{"compound": "ordered Sn₀.₂₅Ge₀.₇₅(100)", "space_group": "P2/m, #10", "system": "13.6 Å film with H-terminated surfaces", "method": "r2SCAN", "remark": "doubtful: a label or description may not fit the structure that was computed", "excess energy per unit surface area vs. the bulk and free H₂ molecules [J/m²]": 0.275}
{"compound": "B2 iron monoaluminide", "method": "LDA", "near-Fermi-level density of states (DOS, window half-width ≈ 0.4 eV) [states/eV per atom]": 1.218, "spin polarisation in the vicinity of the Fermi level [%]": -49.99, "highest spin magnetic moment among all atomic sites [μB]": 0.651, "expt.": "ordered moment 0 μB (for Fe)"}
{"compound": "AuSn₂Sb (gold tin antimonide)", "space_group": "R3m, #160", "system": "(112̄0) surface, 6.2 Å thick film", "method": "r2SCAN", "WF [eV]": 4.36}
{"compound": "Cs₂TcBr₆ (cesium technetium bromide)", "space_group": "Fm3̄m, #225", "system": "(110) surface, 14.8 Å thick film", "method": "PET-OMat-S (machine-learned potential)", "specific surface energy [J/m²]": 0.06}
{"compound": "niobium gallium carbide MAX phase", "method": "optB88-vdW", "near-Fermi-level density of states (DOS, window half-width ≈ 0.4 eV) [states/eV per atom]": 0.420}
{"compound": "intermetallic U₂Fe₂Sn(100)", "space_group": "P4/mbm, #127", "system": "10.8 Å thick film", "method": "LDA", "WF [eV]": 3.71}
{"compound": "Ti4NbCN4", "space_group": "R-3m", "system": "P substituting for N (next to 6 Ti), 25% P", "method": "rev-vdW-DF2", "near-Fermi-level density of states (DOS, window half-width ≈ 0.4 eV) [states/eV per atom]": 0.449}
{"compound": "intermetallic Ca₂IrPd₃Ga₄", "space_group": "C222, #21", "system": "Cd atom occupying a Ga lattice site (site 1 of 3), 1 out of 12", "method": "PBEsol", "energy of substitution [eV]": 0.67}
{"compound": "TiAl₂Cl₈ (titanium aluminum chloride)", "space_group": "C2/c, #15", "method": "vdW-DF2", "theoretical maximum bandgap in the neighbourhood of the Fermi energy [eV]": 2.995, "theoretical E_LUMO − E_HOMO [eV]": 0.542}
{"compound": "intermetallic PtPdAl", "space_group": "Pnma, #62", "system": "Si atom occupying an Al lattice site, 1 out of 8", "method": "r2SCAN+SOC", "remark": "doubtful: it includes the strain energy of another functional's geometry", "energy of substitution [eV]": 0.78}
{"compound": "MoNiB₂ (molybdenum nickel boride)", "space_group": "P2₁/m, #11", "system": "(010) surface, 12.1 Å thick film", "method": "r2SCAN", "specific surface energy [J/m²]": 3.22}
{"compound": "Hf₁₆Zr₄C₁₅N", "space_group": "Cm, #8", "method": "r2SCAN+SOC", "near-Fermi-level density of states (DOS, window half-width ≈ 0.4 eV) [states/eV per atom]": 0.277}
{"compound": "SiWO₅", "space_group": "C2/c, #15", "system": "Sb atom occupying a Si lattice site, 1 out of 4", "method": "r2SCAN", "lattice parameter a [Å]": 7.577, "unit-cell parameter b [Å]": 7.565, "c-axis length [Å]": 7.385, "average bond length at the dopant site (4 nearest neighbors) [Å]": 1.939, "change in average atomic volume [%]": 4.141}
{"compound": "Ag₂VAsO₆", "space_group": "P1̄, #2", "system": "P atom occupying an As lattice site, 1 out of 4", "method": "DD-RSH-CAM", "theoretical maximum bandgap in the neighbourhood of the Fermi energy [eV]": 4.328, "theoretical E_LUMO − E_HOMO [eV]": 4.328}
{"compound": "SrZnCl₄ (strontium zinc chloride)", "space_group": "I4₁/a, #88", "system": "(001) surface, 7.1 Å thick film", "method": "HSE06", "mean distance to the closest neighbouring atom [Å]": 2.399, "slab thickness between the outermost nuclei [Å]": 6.070, "min. internuclear distance [Å]": 2.273}
{"compound": "TiMo₃Se₆Te₂", "space_group": "Imm2, #44", "system": "P atom occupying a Se lattice site (next to 3 Mo), 1 out of 12", "method": "HSE06+D3(BJ)", "near-Fermi-level density of states (DOS, window half-width ≈ 0.4 eV) [states/eV per atom]": 0.302}
{"compound": "LaRh2CoGa4", "space_group": "R-3m", "system": "(11-20) surface, 10.4 Å film", "method": "PBEsol", "specific surface energy [J/m²]": 1.50}
{"compound": "Au (gold)", "method": "EAM (force field)", "volume per atom [Å^3/atom]": 17.0, "expt.": "volume 16.88 Å³/atom (293 K, diffraction)"}
{"compound": "KNaPdSe₂ (potassium sodium palladium selenide)", "space_group": "Cmc2₁, #36", "system": "(110) surface, 10.7 Å thick film", "method": "WC", "electron affinity χ [eV]": 3.46}
{"compound": "intermetallic ZrInSn₂(110)", "space_group": "P4/mmm, #123", "system": "8.2 Å thick film", "method": "r2SCAN", "remark": "doubtful", "near-Fermi-level density of states (DOS, window half-width ≈ 0.2 eV) [states/eV per atom]": 0.551}
{"compound": "Cd₂ZnSSe₂", "space_group": "Pm, #6", "system": "neutral vacant Zn site (next to 2 S and 2 Se), 48-atom supercell, elemental reference states", "method": "PET-OMat-S+D3(BJ) (machine-learned potential)", "E_form [eV]": 2.61}
{"compound": "BaSrCa₄O₆ (barium strontium calcium oxide)", "space_group": "C2/m, #12", "method": "PBEsol", "formation energy from the elements [eV per atom]": -2.84}
{"compound": "LaSb₂ (lanthanum diantimonide)", "space_group": "P2₁/c, #14", "method": "PBEsol", "lattice parameter a [Å]": 4.463, "unit-cell parameter b [Å]": 7.272, "c-axis length [Å]": 11.46, "mass density [g cm⁻³]": 7.214, "mean distance to the closest neighbouring atom [Å]": 3.009, "interaxial angle β in the conventional cell [degrees]": 108.7}
{"compound": "intermetallic Zr₃Zn₄In₂(010)", "space_group": "C2/m, #12", "system": "6.6 Å thick film", "method": "PET-OMat-S (machine-learned potential)", "specific surface energy [J/m²]": 1.25}